formula, symmetry, case, method, remark, result, experiment
WNbS3Te, "P3m1, no. 156", "P_S center (site 1 of 3), 1-in-12 replacement", DFT-LDA, doubtful: it includes the strain energy of another functional's geometry, substitution energy E_sub 1.76 eV, -
Si4H, -, "2D sheet, outermost H replaced by Br", DFT (PBEsol), -, CBM depth below vacuum 4.32 eV, -
LaPt3Si, Pmm2, "Ge substituting for Si, 1 in 6", r2SCAN meta-GGA, -, substitution energy E_sub 0.80 eV, -
BiAu3, "Pmmn, no. 59", "(100)-oriented surface, 9.1 Å slab", DFT (PBEsol), -, average distance from each atom to its closest neighbor 2.808 Å; slab thickness between the outermost nuclei 6.781 Å; separation of the closest pair of atoms 2.742 Å, -
cotunnite-type calcium hydride, "Pnma, no. 62", "(010)-oriented surface, 7.1 Å slab", DFT (PBEsol), -, CBM depth below vacuum 1.51 eV, -
yttrium orthoaluminate, "R32, no. 155", -, DFT (PBEsol), -, "relative permittivity εr (electronic contribution, averaged over directions) 3.967; isotropically averaged refractive index n(λ → ∞) 1.992", "YAlO3 (orthorhombic distorted perovskite (Pbnm), Pnma): electronic permittivity = 3.625 (single crystal, along b, 300 K, spectroscopic ellipsometry); YAlO3 (orthorhombic, Pnma): refractive index = 1.938 (single crystal, at 589 nm, birefringent)"
Ag3Au, "C2/m, no. 12", -, DFT-LDA, -, unit cell dimension a 18.60 Å; unit-cell edge length b 2.845 Å; cell length c 4.904 Å; density ρ 13.38 g/cc; average distance from each atom to its closest neighbor 2.818 Å; interaxial angle β in the conventional cell 95.21 deg, -
HfNiGeSi, Pmn21, -, DFT (PBEsol), -, average volume per atom 14.8 Å³/atom, -